DFT results

Q: What does DFT-r2SCAN give for rhombohedral CdO3Ti?
A: The lattice thermal conductivity along a at 300 K by the Boltzmann equation in r2SCAN is 6.47 W/(m K), the lattice thermal conductivity along b at 300 K by the Boltzmann equation in r2SCAN is 6.47 W/(m K), the lattice thermal conductivity along c at 300 K by the Boltzmann equation in r2SCAN is 5.57 W/(m K), the free path beyond which half of the heat is carried at 300 K by the Boltzmann equation in r2SCAN is 57.1 nm, the mean lattice thermal conductivity with one isotope of each element at 300 K by the Boltzmann equation in r2SCAN is 6.23 W/(m K) and the share of the heat-carrying phonons' scattering that is by four-phonon collisions at 300 K by the Boltzmann equation in r2SCAN is 8.0 %.

Q: What does HSE06+D3 give for CuPt-ordered AlAs2Ga?
A: The volume is 22.1 Å³/atom.

Q: What does HSEsol give for chalcopyrite As2BeSn (space group #122)?
A: The theoretical band gap is 1.27 eV.

Q: What does DFT-r2SCAN give for orthorhombic Y3ThP4 (yttrium thorium phosphide) (space group #65)?
A: The density is 5.49 g/cm³, the energy above competing phases is 2 meV/atom, the cohesive energy is 5.83 eV/atom and the states at Fermi level is 0.21 per eV per atom.

Task: estimate the DFT-r2SCAN result for trigonal In2TiF6 (indium titanium fluoride) (space group #164).
Answer: formation energy -2.87 eV/atom

Task: estimate the AMSET (on r2SCAN's bands) result for tetragonal BaCu2O2 (barium copper oxide) (space group #141).
Answer: mobility of electrons in the photodiode 32.1 cm²/(V s) and mobility of holes in the photodiode 4.0 cm²/(V s)

Task: estimate the r2SCANh result for SrMg2Ga2N4 (space group Cm).
Answer: electronic permittivity 5.19, lowest optical vibration at Γ 90 cm⁻¹ and highest vibration at Γ, with the longitudinal shift 754 cm⁻¹

Task: estimate the DFT-r2SCAN result for TiTa6Nb2 (space group P-3m1).
Answer: volume 17.9 Å³/atom

Task: estimate the DFT-r2SCAN result for cubic MgCr4Se8 (magnesium chromium selenide) (space group #216).
Answer: density 5.02 g/cm³, energy above competing phases 46 meV/atom, cohesive energy 3.59 eV/atom and states at Fermi level 0.16 per eV per atom

Q: What does DFT-r2SCAN give for tetragonal Nb4GaB (niobium gallium boride) (space group #124)?
A: The volume is 15.4 Å³/atom.

Q: What does DFT-r2SCAN give for YAP (AlO3Y)?
A: The volume is 10.2 Å³/atom.
In experiments on AlO3Y (P63/mmc), the volume is 12.34 Å³/atom (diffraction).

Task: estimate the a model fitted to full electron-phonon transport (PBEsol, on bands fitted to HSE06's) result for tetragonal BaHfN2 (barium hafnium nitride) (space group #129).
Answer: best power factor with electrons, as a mean over directions, by a model fitted to full matrix elements 6.3 μW/(cm K²)